First-principles data

According to r²SCAN, tetragonal ErSF (space group P4/nmm, No. 129) has a volume of 15.7 Å³ per atom. As measured, ErSF (P4/nmm) has a volume of 15.94 Å³/atom (diffraction). At the r²SCAN level, rhombohedral Sc3Hg4C (space group R-3m, No. 166) shows a volume of 20.4 Å³ per atom. At the r2SCAN+rVV10 level, LiVO2F2 (space group I41md) shows a volume of 9.8 Å³ per atom. According to r2SCAN+rVV10, rhombohedral Si2O3Br2 (space group R3, No. 146) has a volume of 20.5 Å³ per atom. According to r²SCAN, K4Cu2Fe4O9 (space group C2) has a volume of 16.8 Å³ per atom. At the GGA-PBE level, cubic YRh2Sn (space group Fm-3m, No. 225) shows a volume of 18.4 Å³ per atom. At the r²SCAN level, trigonal Li2ScPS (space group P-3m1, No. 164) shows a volume of 16.8 Å³ per atom. According to r²SCAN, Li5NCl2 (space group R-3m) has a volume of 13.5 Å³ per atom.